Computed values

| compound | symmetry | system | theory | remark | result | lab value |
|---|---|---|---|---|---|---|
| GaAlN2 | P3m1 | neutral N vacancy (site 6 of 6), 48-atom cell | HSE | - | computed widest gap near the Fermi level 2.216 eV; computed gap between filled and empty levels 0.000 eV | - |
| Au1 Mg3 | P63/mmc | Hg_Au defect, 1 in 8 | GGA-PBEsol | - | density of states within about 0.4 eV of the Fermi level 0.287 states/eV per atom | - |
| Al3 Ga1 N4 | P3m1 | - | GGA-PBEsol | - | computed band gap 3.21 eV | Al0.75Ga0.25N (alloy, wurtzite, P63mc): band gap = 5.25 eV (film, 300 K, deep-UV photoluminescence) |
| As1 In3 P1 Sb1 | Cm | - | LDA | doubtful: it includes the strain energy of another functional's geometry | formation energy -0.15 eV/atom | - |
| Hg2 Se1 Te1 | P3m1 | (11-20) slab, 9.1 Å film | GGA-PBE | - | electron affinity 4.57 eV | - |
| Al5 As1 P3 Sb1 | P1 | - | GGA-PBE | - | formation energy -0.48 eV/atom | - |
| Al2 C1 N1 Zr4 | P-3m1 | neutral Zr_Al defect, 32-atom cell | GGA-PBEsol | - | density of states within about 0.4 eV of the Fermi level 0.494 states/eV per atom | - |
| Hf1 S1 Se1 | - | neutral V_Se defect (site 1 of 3) in a sheet, 27-atom cell | GGA-PBEsol | doubtful | net spin moment of the cell 0.451 μB; largest spin moment on one atom 0.035 μB | - |
| La2 O1 S2 | P21/c | - | PBE+D3(BJ) | doubtful | hole mass (harmonic mean over directions) 0.895 m_e | - |
| alpha-copper indium selenide | - | (110) slab, 12.2 Å film | GGA-PBEsol | - | computed band gap 0.45 eV | bulk CuInSe2 (I-42d): band gap = 1.0 eV |
| titanium monosilicide (TiSi) | Cmmm | (010) slab, 12.6 Å film | r²SCAN | - | work function 3.57 eV | - |
| Ga1 In3 S1 Se3 | Cm | 2D sheet, 1 layer | PBE+D3(BJ) | - | mean distance to the nearest neighbour 2.545 Å; height between the outermost atoms 5.305 Å; lattice constant a 3.911 Å; lattice constant b 6.784 Å | - |
| Ag1 Bi1 S1 | Pnma | Se_S defect, 1 in 8 | SevenNet-l3i5 (machine-learned potential) | doubtful: it relaxed to a cell whose proportions differ from the given one's by over 8% | substitution energy -0.06 eV | - |
| Hf1 Se1 Te1 | P3m1 | - | PBE+D3(BJ) | - | formation energy -1.07 eV/atom | - |
| Cd1 Mg1 Te4 Zn2 | Cm | (010) slab, 6.7 Å film | SevenNet-l3i5 (machine-learned potential) | - | surface energy 0.24 J/m2 | - |
| Cu1 K1 Nb2 O6 | R32 | - | r²SCAN | doubtful: the cell and its end members may not have kept one structure | energy of mixing from CuNbO3 and KNbO3 in the R-3c structure 73.11 meV/atom | - |
| Al1 Ga1 In2 Se2 Te2 | Pm | 2D sheet, 2 layers | HSE06@PBE | - | computed band gap 1.48 eV | - |
| Cd1 La1 Na1 P4 Zn3 | Pm | - | LDA | doubtful: it includes the strain energy of another functional's geometry | formation energy -0.54 eV/atom | - |
| elpasolite caesium lithium yttrium chloride | Fm-3m | Tl_Cs defect, 1 in 8 | r2SCAN+SOC | doubtful: it includes the strain energy of another functional's geometry | substitution energy 2.74 eV | - |
| double perovskite strontium magnesium tungstate | I4/m | neutral V_Mg defect, 40-atom cell, from the pure elements | LAK | doubtful: it includes the strain energy of another functional's geometry | formation energy 10.13 eV | - |
| Cd2ZnSeTe2 | P3m1 | - | HSE06@PBE | - | computed widest gap near the Fermi level 1.151 eV; computed gap between filled and empty levels 1.151 eV | - |
| Te4 Ti1 V1 | P2/m | 2D sheet, 1 layer | PBE+D3(BJ) | - | cleavage energy 0.64 J/m2 | - |
| AlNbO4 | Pbcn | (010) surface, 16.9 Å film | PBE0 | - | computed band gap 4.94 eV | - |
| Hf2 Nb1 Si8 Ti5 | Pmm2 | Na_Hf defect (site 1 of 2), 1 in 4 | GGA-PBEsol | - | substitution energy 2.40 eV | - |
| Hf2 S4 Te2 Zr1 | C2/m | - | PBE+D3(BJ) | - | volume 25.0 Å³/atom | - |
| O4 Si1 Sn1 | Cmmm | N_O defect (3-fold site), 1 in 16 | r²SCAN | - | net spin moment of the cell 1 μB; largest spin moment on one atom 0.580 μB | - |
| strontium iron arsenide (SrFe2As2) | I4/mmm | - | LDA | doubtful | density of states within about 0.4 eV of the Fermi level 0.761 states/eV per atom | - |
| chalcopyrite AgGaS2 | I-42d | (110) surface, 6.0 Å film | GGA-PBE | doubtful: it includes the strain energy of another functional's geometry | surface energy 0.34 J/m2 | - |
| Co1 Pd1 | P-3m1 | (10-10) slab, 9.1 Å film | vdW-DF2 | doubtful: it includes the strain energy of another functional's geometry | surface energy 1.10 J/m2 | - |
| monoclinic lithium zirconium oxide | - | (010) slab, 13.6 Å film | rigid-ion Morse (force field) | - | surface energy 3.02 J/m2 | - |
| InGaAlAs3 | P3m1 | (11-20) surface, 8.2 Å film | PBE+D4 | - | ionization energy 5.06 eV | - |
| Ge1 Mn1 P2 Se6 | - | neutral V_Se defect in a sheet, 30-atom cell | GGA-PBEsol | - | net spin moment of the cell 15 μB; largest spin moment on one atom 4.054 μB | - |